Simulation summary

Formula & Space group & System & Theory & Remark & Highest zone-center phonon [cm⁻¹] & measured \\
\hline
Cu2SnTe3 & Imm2 & +1.6% biaxial strain in the (001) plane & DFT-r2SCAN & without LO-TO splitting & 180 & - \\
LaZrSi$_{3}$ & P6$_{3}$/mmc & - & DFT-PBEsol & without LO-TO splitting & 476 & - \\
SiSe$_{2}$ & P$\bar{3}$m1 & in the SiS$_{2}$ lattice & rVV10 & without LO-TO splitting & 480 & unstrained SiSe2 (bulk chain structure of edge-sharing tetrahedra, Ibam): highest zone-centre phonon 515 cm⁻¹ (Raman) \\
K2NiF4-type Ba$_{2}$SnO$_{4}$ & - & [110] axis strained uniaxially by -1% & DFT-r2SCAN & without LO-TO splitting & 623 & - \\
In$_{3}$Al$_{2}$P$_{4}$Sb & Imm2 & uniaxial ε_[100] = +1.6%, ε$_{⊥}$ = 0 & DFT-PBEsol & without LO-TO splitting & 393 & - \\
Rb$_{2}$MgCdAs$_{2}$ & P$\bar{4}$m2 & - & DFT-r2SCAN & without LO-TO splitting & 255 & - \\
L21 MnPd$_{2}$In & - & at a pressure of 2.5 GPa & DFT-HSE06 & without LO-TO splitting & 189 & - \\
SrBrI & P4/nmm & - & DFT-PBEsol & without LO-TO splitting & 148 & - \\
Tl$_{2}$ZrCl$_{4}$IBr & Cm & biaxial ε$_{∥}$ = +4.5%, (001) plane & DFT-r2SCAN & without LO-TO splitting & 300 & - \\
VCrC & P3m1 & on the lattice of HfCrC & DFT-r2SCAN & doubtful: the cells may be in different spin or electronic states, so their differences needn't come from the stated change; without LO-TO splitting & 573 & - \\
Cd$_{2}$HgSTe$_{2}$ & Imm2 & - & Stillinger-Weber (force field) & without LO-TO splitting & 343 & - \\
VNi$_{2}$Ag & P4/mmm & in the VPd$_{2}$Ag lattice & DFT-PBEsol & without LO-TO splitting & 232 & - \\
Ba$_{2}$SH$_{2}$ & P$\bar{3}$m1 & - & r²SCAN+D3(BJ) & without LO-TO splitting & 769 & - \\
Be$_{4}$ZrTi & Immm & - & HISS & without LO-TO splitting & 639 & - \\
HfNb$_{2}$Ru$_{3}$ & P4/mmm & - & PET-OMat-S (machine-learned potential) & without LO-TO splitting & 205 & - \\
Ag$_{2}$Zn$_{2}$AlGaTe$_{6}$ & P1 & - & PET-MAD-S 1.6 (machine-learned potential) & without LO-TO splitting & 311 & - \\